## ordered W0.5Mo0.5N [Pnnm, No. 58], (100) surface, 4.9 Å film
DFT (PBEsol) results
N(E) within ~0.2 eV of EF: 0.445 states/eV per atom

## Sn [P63/mmc]
DFT (PBE) results
atomic volume: 36.8 Å³/atom
experimental value: Sn (I41/amd): volume 27.05 Å³/atom (diffraction)

## alpha-PbO2-type tin(IV) oxide [Pbcn, No. 60]
CHGNet 0.3.0 (machine-learned potential) results
atomic volume: 12.4 Å³/atom
experimental value: SnO2 (P42/mnm): volume 11.92 Å³/atom (diffraction)

## B1 rubidium bromide, neutral H interstitial, 32-atom cell
DFT (PBEsol) results
net spin magnetization integrated over the cell: 1 Bohr magnetons

## cubic antiperovskite Ca3NSb
DFT (PBEsol) results
atomic volume: 22.3 Å³/atom
experimental value: volume 22.87 Å³/atom (diffraction)

## GeSiCSn [P3m1, No. 156]
DFT (PBE) results
atomic volume: 19.0 Å³/atom

## SnSSe [P3m1, No. 156], ultrathin sheet, 2 layers
HSE06@PBE results
computed minimum direct band gap: 1.844 eV

## TiCoSi [Pnma, No. 62], (100) surface, 9.2 Å film
DFT (PBE) results
N(E) within ~0.2 eV of EF: 0.832 states/eV per atom